[DFT-r2SCAN] FeCo2Ni (I-4m2), +1.6% biaxial strain in the (001) plane, other dimensions held: magnetic moment = 1.78 Bohr magnetons per atom
[HSEsol] tetragonal UOS (P4/nmm, no. 129): maximum local spin moment = 1.989 Bohr magnetons; vs measured: ordered moment = 1.9 μB (for U, 4.2 K, neutron diffraction at liquid-helium temperature)
[vdW-DF2] orthorhombic VTiSi4 (F222, no. 22), (001) biaxial strain, ε = +3%: near-Fermi-level density of states (DOS, window half-width ≈ 0.2 eV) = 0.362 states/eV per atom
[DFT-r2SCAN] tetragonal Sr2Ca2Bi2Se (I4/mmm, no. 139), P = 1 GPa: theoretical energy band gap = 1.01 eV
[PET-OMAD-S (machine-learned potential)] orthorhombic Li2HgBr4 (Ama2, no. 40): volume = 27.8 A^3/atom
[HSE12s] monoclinic Ni10HgAu (C2/m, no. 12), +4.5% shear deformation between [010] and [100] (remark: doubtful: the cells may be in different spin or electronic states, so their differences needn't come from the stated change): magnetic moment = 0.73 Bohr magnetons per atom
[SevenNet-0 (machine-learned potential)] orthorhombic Co5CuTi6 (Cmmm, no. 65): bulk modulus = 155 GPa
[DFT-PBEsol] PbFI, nanosheet, uniaxially strained in-plane by +1%, normal to a shortest lattice vector: theoretical energy band gap = 2.23 eV
[DFT-PBEsol] tetragonal Pt3Ni5 (P4/mmm, no. 123): volume = 12.3 A^3/atom
[DFT-r2SCAN] orthorhombic SrMnNiGe2 (F222, no. 22), I-4m2 configuration: near-Fermi-level density of states (DOS, window half-width ≈ 0.4 eV) = 0.479 states/eV per atom, spin polarization P close to the Fermi level = 24.15 %, maximum local spin moment = 3.636 Bohr magnetons
[DFT-r2SCAN] trirutile CuTa2O6, under uniaxial strain of -3% in the [110] direction: maximum local spin moment = 0.732 Bohr magnetons, ΔE vs. the undeformed cell = 1.931 meV per atom, stress along the uniaxial loading direction (positive for tension) = -4.262 GPa
[DFT-r2SCAN] V3Te2Se2 (C2/m), spins alternating (010) planes: near-Fermi-level density of states (DOS, window half-width ≈ 0.4 eV) = 0.530 states/eV per atom, maximum local spin moment = 2.165 Bohr magnetons, energy relative to the ferromagnetically initialized configuration = 30.78 meV per V atom
[DFT-HSE06] monoclinic Ag2ZnSiSSe3 (Cm, no. 8), constrained to the Ag2CdSiSSe3 lattice: electron effective mass = 0.16 mₑ
[DFT-r2SCAN] tetragonal Ti3Ru2Cu (I4/mmm, no. 139), ordered, space group I4/mmm, 56% unlike pairs: volume = 14.4 A^3/atom
[DFT-r2SCAN] Mn4NiAl5 (P4/mmm): volume = 13.1 A^3/atom
[SevenNet-l3i5 (machine-learned potential)] tetragonal Fe3Pt2Pd5 (P4/mmm, no. 123) (remark: without LO-TO splitting): maximum zone-center phonon frequency (no LO-TO splitting) = 475 cm^-1
[r2SCAN+rVV10] MnP-type MoAs (Pnma, no. 62), under uniaxial strain of +1.5% in the [010] direction: near-Fermi-level density of states (DOS, window half-width ≈ 0.2 eV) = 0.523 states/eV per atom, ΔE vs. the undeformed cell = 2.192 meV per atom, stress along the uniaxial loading direction (positive for tension) = 2.691 GPa
[DFT-HSE06] orthorhombic Ba3GeBr2 (Immm, no. 71): theoretical energy band gap = 0.32 eV
[MACE-MPA-0 (machine-learned potential)] monoclinic MnRh2WO8 (P2/m, no. 10): lowest ω_opt(Γ) (< 0 if imaginary) = 116.0 cm^-1
[PET-OMat-S (machine-learned potential)] rhombohedral Pb7S5Se2 (R-3m, no. 166): lowest ω_opt(Γ) (< 0 if imaginary) = 20.72 cm^-1
[DFT-r2SCAN] tetragonal Sr2Ca2SbBiSe (I4mm, no. 107): formation energy = -1.41 eV/atom
[r2SCAN+D3(BJ)-ATM] Ir7Ge3Si (P-6m2): volume = 15.1 A^3/atom
[BEEF-vdW] trigonal CsMnRuO6 (P-31m, no. 162): theoretical energy band gap = 0.00 eV
[DFT (LDA)] hexagonal KSnP (P6_3mc, no. 186): electron effective mass = 0.31 mₑ
[DFT-HSE06] Hf2WV2Se10 (P-3m1): near-Fermi-level density of states (DOS, window half-width ≈ 0.4 eV) = 0.282 states/eV per atom, spin polarization P close to the Fermi level = 68.57 %, maximum local spin moment = 1.422 Bohr magnetons
[DFT-r2SCAN] γ-TiAl (P4/mmm), +3% shear strain between [110] and [001]: near-Fermi-level density of states (DOS, window half-width ≈ 0.2 eV) = 0.794 states/eV per atom, mean Fermi speed = 4.081 10⁵ m/s, ΔE vs. the undeformed cell = 5.638 meV per atom, shear stress = 3.744 GPa
[DFT-PBEsol] Cu2CaSiTe4 (I-42m): formation energy = -0.35 eV/atom
[PBEsol+SOC] tetragonal Sc2FeGa4Ge2 (I4/mmm, no. 139): near-Fermi-level density of states (DOS, window half-width ≈ 0.2 eV) = 0.392 states/eV per atom
[PET-OMat-S (machine-learned potential)] rhombohedral MgZnPbVO6 (R3, no. 146): bulk modulus = 89 GPa
[MACE-MPA-0+D3(BJ) (machine-learned potential)] monoclinic Na2BiSbO4 (C2, no. 5): shear modulus (VRH average) = 27.39 GPa, polycrystalline Young's modulus (Hill) = 69.03 GPa, Poisson's ratio (Voigt–Reuss–Hill average) = 0.260, longitudinal wave velocity of the polycrystalline aggregate = 3.730 km s⁻¹, polycrystalline transverse sound velocity = 2.124 km s⁻¹, elastic-constant Debye temperature TD = 284.6 K
[DFT (LDA)] monoclinic Pb4Te2SSe (Cm, no. 8): theoretical smallest valence-to-conduction band gap at the same k-point = 0.870 eV
[r2SCAN+rVV10] Rb2PdPtO4 (Amm2): near-Fermi-level density of states (DOS, window half-width ≈ 0.2 eV) = 0.735 states/eV per atom